First-principles data

formula, space group, system, functional, remark, volume [Å³ per atom], experimental value
Bi2O2BrI, "P4mm, tetragonal", -, LDA, -, 22, -
InGa4P3As2, "I-4m2, tetragonal", -, PET-MAD-S 1.6 (machine-learned potential), -, 22, -
omega-titanium, -, +1.5% uniaxial strain along [0001], PBEsol, -, 17, unstrained Ti (P63/mmc): volume 17.66 Å³/atom (diffraction)
Sc5AlN6, P2/m, -, LDA, -, 10, -
Nb2RuNiSn2, I-42d, -, MACE-MPA-0 (machine-learned potential), -, 19, -
trigonal elemental selenium, -, +1.5% uniaxial strain along [1-100], optB88-vdW, doubtful: it relaxed to a cell whose proportions differ from the given one's by over 8%, 27, unstrained Se (P3221): volume 27.10 Å³/atom (diffraction)
magnesium cadmium zinc sulfide Mg2CdZn2S5, "I-4m2, tetragonal", -, LDA, -, 21, -
wurtzite beryllium monoxide, -, +1% uniaxial strain along [1-100], SG4, -, 7, unstrained BeO (P63mc): volume 6.90 Å³/atom (diffraction)
rubidium cesium niobium sulfide Rb2CsNbS4, "I-42m, tetragonal", -, SevenNet-0 (machine-learned potential), doubtful: it relaxed to a cell whose proportions differ from the given one's by over 8%, 43, -
tantalum niobium bismuth nitride TaNb3BiN3, "Cm, monoclinic", -, r²SCAN, -, 15, -
Mg-Cd-Pt-In compound MgCdPt2In2, "P-4m2, tetragonal", -, PET-OMAD-S (machine-learned potential), -, 21, -
CaAl2O4, Cmcm, -, r²SCAN, -, 9, CaAl2O4 (P21/c): volume 12.73 Å³/atom (diffraction)